Calculated properties

Formula	Space group	Case	observed	Method	Remark	Result
Sr₈Fe₃N₈(111̄)	C2/m, no. 12	-	-	DFT (r2SCAN)	-	surface energy per unit area 0.7 J/m²
MnGeBr₄	C2/m, no. 12	-	-	r2SCAN+U+rVV10	-	density 4.40 g cm⁻³; energy above the lowest-energy combination of other phases 10 meV atom⁻¹
Pt₂Au(0001)	P3̄m1, no. 164	-	-	DFT (r2SCAN)	-	surface energy per unit area 1.3 J/m²
ScHf₄N₅	R3̄m, no. 166	sulfur interstitial (Sᵢ)	-	DFT (r2SCAN)	with one N atom pushed out of its site	V(host + one S atom) − V(host) 23.4 Å³
dicalcium stannate	Pbam, no. 55	-	-	DFT (PBEsol)	-	density 4.83 g cm⁻³; energy above the lowest-energy combination of other phases -34 meV atom⁻¹
Hf₂Be₂Ga(111)	P4/mbm, no. 127	-	-	DFT (r2SCAN)	-	work function 4.1 eV
Y3IrO6	R-3	-	-	a fit to the RPA's screening (on r2SCAN's bands)	-	range-separation parameter μ 1.42 Å⁻¹
ordered Mg₀.₇₅Zn₀.₂₅Te	I4̄2m, no. 121	-	-	r2SCAN+rVV10	-	enthalpy of formation -0.9 eV/atom
Ti2Zn2Al	Cmmm	(010) surface	-	DFT (r2SCAN)	-	work function 4.5 eV
Mg₉Si₅	P6₃/m, no. 176	copper interstitial (Cuᵢ)	-	the study of a defect (r2SCAN, against HSE06's band edges)	-	E_f(defect) at E_F = (E_V + E_C)/2 for the most favorable chemical potentials 0.59 eV; formation energy of the interstitial with the Fermi level at midgap, referenced to the pure element 0.31 eV
Co28Al14Si28C	P3	no spin	-	DFT (r2SCAN)	-	density 5.54 g cm⁻³; atomisation energy per atom 4.92 eV/atom; density of states at the Fermi energy 0.208 per eV per atom
tetragonal trilead tetraoxide	-	-	volume = 18.20 Å³/atom (293 K, diffraction)	r2SCAN+rVV10	-	mean atomic volume 18 Å^3/atom
AgAlSeS	Cc	-	-	DFT (r2SCAN)	-	r2SCAN high-frequency relative permittivity 5.68
CuNbN2	R-3m	-	optical gap = 1.3 eV (optical absorption onset)	an optimally tuned hybrid with spin-orbit coupling	-	calculated bandgap 0.9 eV
Y2Mo4O15	P21/c	Sr on Y's site	-	the study of a defect (r2SCAN, against HSE06's band edges, with one trapped carrier's self-interaction removed)	-	E_f(defect) at E_F = (E_V + E_C)/2 for the most favorable chemical potentials 1.46 eV
Ag2HgGeTe2S2	Fmm2	-	-	r2SCAN+rVV10	-	total magnetic moment per atom 0.0 μB/atom